Computed values

Compound	Symmetry	Functional	Result	experimental value
Mg2HgF6	P-31m	HSE06	calculated smallest direct gap 5.76 eV	-
lithium zinc germanate	Pmn21	r2SCAN+rVV10	calculated smallest direct gap 3.80 eV	-
Bi2 Se2 Te1	R3m	HSE06+D3	calculated smallest direct gap 0.51 eV; ρ 8.12 g/cm^3; energy relative to the most stable decomposition products -1 meV atom⁻¹	Bi2 Se2 Te1 (skippenite, R-3m): density 7.94 g/cm³ (calculated from X-ray cell); Bi2 Se2 Te1 (alloy, R-3m): band gap 0.25 eV (ARPES at 10-80 K)
As3 K1 Mg2 Zn2	P-4m2	r2SCAN	calculated smallest direct gap 1.42 eV	-